1. alpha-SnSe (space group Pnma), sheet, 3 layers: RPBE+SOC calculated Eg^dir 0.952 eV [expt.: bulk SnSe (orthorhombic layered, Pnma): smallest direct gap = 1.06 eV (single crystal, 300 K, spectroscopic ellipsometry)]
2. tetragonal magnesium copper oxide MgCuO2 (space group I4_1/amd, No. 141), neutral H interstitial, calculated in a cell of 32 atoms: DFT-LDA greatest distance moved by any host atom 0.321 Å
3. 3C-silicon carbide, neutral vacant C site, calculated in a cell of 32 atoms: DFT (PBE) (remark: doubtful: the moment doesn't fit the electron count, so bands are partly filled on this k-mesh) M_tot per cell 0.516 Bohr magnetons, largest atomic spin magnetic moment 0.032 Bohr magnetons
4. hexagonal Co3Ga intermetallic (space group P6_3/mmc, No. 194), Li-on-Ga substitution, 1 out of 6: MACE-MPA-0 (machine-learned potential) substitution energy 1.02 eV
5. PdNi5Al6 (space group C2/m): DFT (PBEsol) cell length a 8.211 Å, lattice constant b 5.783 Å, length of lattice vector c 6.469 Å, density 6.397 g/cm3, mean nearest-neighbor separation 2.480 Å, conventional unit-cell parameter β 108.3 °
6. (11-20) rhombohedral gallium aluminum nitride GaAlN2 surface (space group R3m, No. 160), 7.9 Å thick: DFT (PBE) mean nearest-neighbor separation 1.870 Å, slab thickness between the outermost nuclei 6.477 Å, shortest nearest-neighbor distance 1.801 Å
7. ZrNb3C2N2 (space group P3m1): DFT (PBEsol) electronic density of states near the Fermi level (within about 0.4 eV) 0.365 states/eV per atom
8. triclinic Cd5Zn5S2Te8 (space group P1, No. 1), neutral Zn interstitial, 40-site supercell, all Δμ = 0 relative to the elemental phases: r2SCAN meta-GGA E_form 1.27 eV
9. MnP-type PdSi (space group Pnma): r2SCAN meta-GGA electronic density of states near the Fermi level (within about 0.2 eV) 0.270 states/eV per atom
10. wurtzite AlP (space group P63mc), (10-10) surface, 10.0 Å film: DFT-LDA ionisation energy 5.75 eV
11. (100) tetragonal AgO4I surface (space group I-42m, No. 121), 10.4 Å thick: HSE06 hybrid DFT calculated Eg^dir 1.821 eV
12. (11-20) rhombohedral Al2CTe surface (space group R3m, No. 160), 16.3 Å thick: PBE+D3(BJ) workfunction 4.42 eV
13. (11-20) trigonal silver chromium telluride AgCrTe2 surface (space group P-3m1, No. 164), 4.2 Å thick: DFT (PBEsol) electronic density of states near the Fermi level (within about 0.2 eV) 0.510 states/eV per atom, spin polarization ratio near the Fermi energy 99.91 %, largest atomic spin magnetic moment 3.125 Bohr magnetons
14. rhombohedral carbon (space group R-3m, No. 166), two-dimensional crystal, 2 ML: r2SCAN meta-GGA (remark: doubtful) workfunction 4.32 eV [expt.: C (graphene, P63/mmc): work function = 4.34 eV (monolayer, film)]
15. chalcopyrite Ga2PAs: SevenNet-l3i5 (machine-learned potential) c44 44.53 GPa, Hill-averaged Poisson ratio 0.279, empirically estimated Vickers hardness 5.232 GPa, isotropic aggregate VP 4.958 km s⁻¹, polycrystalline shear wave velocity 2.744 km s⁻¹, θD from the mean sound velocity 324.2 K
16. (11-20) rhombohedral BeTiCTe surface (space group R3m, No. 160), 10.0 Å thick: PET-MAD-S 1.6 (machine-learned potential) (remark: doubtful: the cells may differ in a second way, such as a distortion that only some of them made, so their differences needn't come from the stated change) E_surf -1.58 J/m²